{"compound": "BaY2O2", "space_group": "I4/mmm", "method": "SevenNet-0 (machine-learned potential)", "remark": "doubtful: it relaxed to a cell whose proportions differ from the given one's by over 8%", "Hill shear modulus [GPa]": 11.20, "Hill Young's modulus E_H [GPa]": 30.83, "single-crystal elastic constant C11 [GPa]": 75.86, "single-crystal elastic constant C12 [GPa]": 58.38, "single-crystal elastic constant C13 [GPa]": 30.71, "single-crystal elastic constant C33 [GPa]": 35.84}
{"compound": "ordered InP0.5Sb0.5", "space_group": "C2, monoclinic", "method": "PET-OMat-S+D3(BJ) (machine-learned potential)", "Hill shear modulus [GPa]": 24.25, "Hill Young's modulus E_H [GPa]": 62.58, "ν_VRH": 0.291, "empirical Vickers hardness estimate [GPa]": 3.661, "polycrystalline longitudinal sound velocity [km s⁻¹]": 3.935, "speed of sound (shear waves, polycrystal) [km s⁻¹]": 2.138}
{"compound": "RhNiCu2", "space_group": "I-4m2, tetragonal", "method": "PET-OMat-S (machine-learned potential)", "Hill shear modulus [GPa]": 62.83, "Hill Young's modulus E_H [GPa]": 168.7, "single-crystal elastic constant C11 [GPa]": 223.0, "single-crystal elastic constant C12 [GPa]": 154.9, "single-crystal elastic constant C13 [GPa]": 156.7, "single-crystal elastic constant C33 [GPa]": 224.4}
{"compound": "Zr2SiGeO8", "space_group": "I-4m2, tetragonal", "method": "DFT-HSE06", "Hill shear modulus [GPa]": 98.59, "Hill Young's modulus E_H [GPa]": 257.5, "single-crystal elastic constant C11 [GPa]": 394.1, "single-crystal elastic constant C12 [GPa]": 76.52, "single-crystal elastic constant C13 [GPa]": 152.1, "single-crystal elastic constant C33 [GPa]": 468.3}
{"compound": "SrPtO3", "space_group": "R-3, rhombohedral", "method": "SevenNet-0 (machine-learned potential)", "Hill shear modulus [GPa]": 14.22, "Hill Young's modulus E_H [GPa]": 40.82, "single-crystal elastic constant C11 [GPa]": 142.6, "single-crystal elastic constant C12 [GPa]": 137.3, "single-crystal elastic constant C13 [GPa]": 70.61, "single-crystal elastic constant C33 [GPa]": 131.1}
{"compound": "Cu3ScIn2O6", "space_group": "C2/m", "method": "DFT-HSE06", "Hill shear modulus [GPa]": 42.15, "Hill Young's modulus E_H [GPa]": 114.9, "mixing energy relative to CuInO2 and CuScO2 in the R-3m structure [meV atom⁻¹]": 18.15, "ν_VRH": 0.363, "polycrystalline longitudinal sound velocity [km s⁻¹]": 5.828, "speed of sound (shear waves, polycrystal) [km s⁻¹]": 2.701}
{"compound": "Si3Ge2C", "space_group": "Cmc2_1, orthorhombic", "method": "DFT-PBEsol", "Hill shear modulus [GPa]": 76.79, "Hill Young's modulus E_H [GPa]": 187.7, "mixing energy relative to SiC and SiGe in the P63mc structure [meV atom⁻¹]": 143.3, "ν_VRH": 0.222, "empirical Vickers hardness estimate [GPa]": 11.60, "polycrystalline longitudinal sound velocity [km s⁻¹]": 7.350}
{"compound": "FeCo2Al8", "space_group": "Immm, orthorhombic", "method": "EAM (force field)", "remark": "not the ground state; doubtful: it relaxed to a cell whose proportions differ from the given one's by over 8%", "Hill shear modulus [GPa]": 29.34, "Hill Young's modulus E_H [GPa]": 79.28, "ν_VRH": 0.351, "polycrystalline longitudinal sound velocity [km s⁻¹]": 5.848, "speed of sound (shear waves, polycrystal) [km s⁻¹]": 2.803, "Debye temperature derived from elastic moduli [K]": 374.4}
{"compound": "Sr4Ga2SiGeN2", "space_group": "Pm, monoclinic", "method": "DFT-PBEsol", "Hill shear modulus [GPa]": 34.53, "Hill Young's modulus E_H [GPa]": 85.27, "maximum phonon frequency at Γ (simulation cell) [cm-1]": 618.8, "mixing energy relative to Sr2GaGeN and Sr2GaSiN in the P21/m structure [meV atom⁻¹]": 0.171, "ν_VRH": 0.234, "polycrystalline longitudinal sound velocity [km s⁻¹]": 4.685}
{"compound": "In2Ga2ZnCuO8", "space_group": "Pm, monoclinic", "method": "SevenNet-l3i5 (machine-learned potential)", "Hill shear modulus [GPa]": 44.56, "Hill Young's modulus E_H [GPa]": 121.2, "maximum phonon frequency at Γ (simulation cell) [cm-1]": 600.9, "mixing energy relative to InGaZnO4 and InGaCuO4 in the R3m structure [meV atom⁻¹]": 11.81, "ν_VRH": 0.361, "polycrystalline longitudinal sound velocity [km s⁻¹]": 5.772}
{"compound": "Cs2Mg2KTlTe4", "space_group": "Cm, monoclinic", "method": "PET-OMAD-S (machine-learned potential)", "Hill shear modulus [GPa]": 6.31, "Hill Young's modulus E_H [GPa]": 16.30, "maximum phonon frequency at Γ (simulation cell) [cm-1]": 256.7, "ν_VRH": 0.291, "polycrystalline longitudinal sound velocity [km s⁻¹]": 2.207, "speed of sound (shear waves, polycrystal) [km s⁻¹]": 1.198}
{"compound": "ZrPd7As2", "space_group": "I4/mmm, tetragonal", "method": "PET-OMat-S (machine-learned potential)", "Hill shear modulus [GPa]": 37.97, "Hill Young's modulus E_H [GPa]": 104.3, "single-crystal elastic constant C11 [GPa]": 179.2, "single-crystal elastic constant C12 [GPa]": 112.4, "single-crystal elastic constant C13 [GPa]": 124.8, "single-crystal elastic constant C33 [GPa]": 161.6}
{"compound": "Zr2TaNb2Fe", "space_group": "C2/m, monoclinic", "method": "MACE-MPA-0 (machine-learned potential)", "Hill shear modulus [GPa]": 47.73, "Hill Young's modulus E_H [GPa]": 128.7, "maximum phonon frequency at Γ (simulation cell) [cm-1]": 194.2, "mixing energy relative to Zr2Nb3Fe and Zr2Ta3Fe in the R-3m structure [meV atom⁻¹]": 1.383, "ν_VRH": 0.348, "polycrystalline longitudinal sound velocity [km s⁻¹]": 4.772}
{"compound": "In6Ga2Te3Se3S2", "space_group": "Cm, monoclinic", "method": "MACE-MPA-0+D3(BJ) (machine-learned potential)", "Hill shear modulus [GPa]": 14.68, "Hill Young's modulus E_H [GPa]": 37.07, "maximum phonon frequency at Γ (simulation cell) [cm-1]": 264.4, "mixing energy relative to In3GaSe3S and In3GaTe3S in the R3m structure [meV atom⁻¹]": 2.247, "ν_VRH": 0.263}
{"compound": "RbK2OsO4", "space_group": "I-4m2, tetragonal", "method": "MACE-MPA-0+D3(BJ) (machine-learned potential)", "Hill shear modulus [GPa]": 19.74, "Hill Young's modulus E_H [GPa]": 51.39, "single-crystal elastic constant C11 [GPa]": 90.67, "single-crystal elastic constant C12 [GPa]": 40.96, "single-crystal elastic constant C13 [GPa]": 27.25, "single-crystal elastic constant C33 [GPa]": 46.07}
{"compound": "Zr6In2N", "space_group": "Fm-3m, cubic", "method": "PET-OMAD-S (machine-learned potential)", "Hill shear modulus [GPa]": 41.85, "Hill Young's modulus E_H [GPa]": 111.9, "single-crystal elastic constant C11 [GPa]": 153.0, "single-crystal elastic constant C12 [GPa]": 94.78, "single-crystal elastic constant C44 [GPa]": 53.40, "ν_VRH": 0.337}
{"compound": "Zn2Sn2P3Sb", "space_group": "C2, monoclinic", "method": "PET-MAD-S 1.6 (machine-learned potential)", "Hill shear modulus [GPa]": 34.36, "Hill Young's modulus E_H [GPa]": 86.77, "ν_VRH": 0.263}
{"compound": "PtCoNiCu3", "space_group": "Cm, monoclinic", "method": "EAM (force field)", "Hill shear modulus [GPa]": 57.76, "Hill Young's modulus E_H [GPa]": 155.2, "maximum phonon frequency at Γ (simulation cell) [cm-1]": 290.6, "mixing energy relative to PtNi2Cu3 and PtCo2Cu3 in the Amm2 structure [meV atom⁻¹]": 0.269, "ν_VRH": 0.344, "polycrystalline longitudinal sound velocity [km s⁻¹]": 4.501}
{"compound": "Cu2ZnIn2SeS4", "space_group": "Cm", "method": "DFT-PBEsol", "Hill shear modulus [GPa]": 26.83, "Hill Young's modulus E_H [GPa]": 71.72, "maximum phonon frequency at Γ (simulation cell) [cm-1]": 329.1, "mixing energy relative to Cu2ZnIn2Se5 and Cu2ZnIn2S5 in the Cm structure [meV atom⁻¹]": 5.566, "ν_VRH": 0.337, "polycrystalline longitudinal sound velocity [km s⁻¹]": 4.687}
{"compound": "Ba2Sr3Ca", "space_group": "Amm2, orthorhombic", "method": "PET-OMAD-S (machine-learned potential)", "Hill shear modulus [GPa]": 5.41, "Hill Young's modulus E_H [GPa]": 13.88, "maximum phonon frequency at Γ (simulation cell) [cm-1]": 104.7, "mixing energy relative to Ba5Ca and Sr5Ca in the P-62m structure [meV atom⁻¹]": 8.846, "ν_VRH": 0.282, "polycrystalline longitudinal sound velocity [km s⁻¹]": 2.412}
{"compound": "BaPdO3", "space_group": "P6_3mc, hexagonal", "method": "BLYP", "Hill shear modulus [GPa]": 24.54, "Hill Young's modulus E_H [GPa]": 65.30, "single-crystal elastic constant C11 [GPa]": 108.6, "single-crystal elastic constant C12 [GPa]": 39.95, "single-crystal elastic constant C13 [GPa]": 27.30, "single-crystal elastic constant C33 [GPa]": 179.8}
{"compound": "Ba4Sn2SiGe9", "space_group": "Cm, monoclinic", "method": "PET-MAD-S 1.6 (machine-learned potential)", "Hill shear modulus [GPa]": 22.37, "Hill Young's modulus E_H [GPa]": 54.72, "maximum phonon frequency at Γ (simulation cell) [cm-1]": 283.8, "mixing energy relative to Ba4Sn3Ge9 and Ba4Si3Ge9 in the Cm structure [meV atom⁻¹]": -0.189, "ν_VRH": 0.223, "polycrystalline longitudinal sound velocity [km s⁻¹]": 3.297}
{"compound": "chalcopyrite AGSe", "method": "DFT-HSE06", "Hill shear modulus [GPa]": 19.58, "Hill Young's modulus E_H [GPa]": 52.53, "single-crystal elastic constant C11 [GPa]": 74.48, "single-crystal elastic constant C12 [GPa]": 46.65, "single-crystal elastic constant C13 [GPa]": 47.01, "single-crystal elastic constant C33 [GPa]": 66.76, "experimental value": "C11 = 80.1 GPa (inelastic neutron scattering), C12 = 51.6 GPa (inelastic neutron scattering), C13 = 52.6 GPa (inelastic neutron scattering), C33 = 70.7 GPa (inelastic neutron scattering)"}
{"compound": "ordered RuAl1.5Ga0.5", "space_group": "C2, monoclinic", "method": "PET-OMat-S+D3(BJ) (machine-learned potential)", "Hill shear modulus [GPa]": 95.89, "Hill Young's modulus E_H [GPa]": 243.6, "maximum phonon frequency at Γ (simulation cell) [cm-1]": 452.4, "mixing energy relative to RuAl2 and RuGa2 in the Fddd structure [meV atom⁻¹]": -4.333, "ν_VRH": 0.270, "polycrystalline longitudinal sound velocity [km s⁻¹]": 6.534}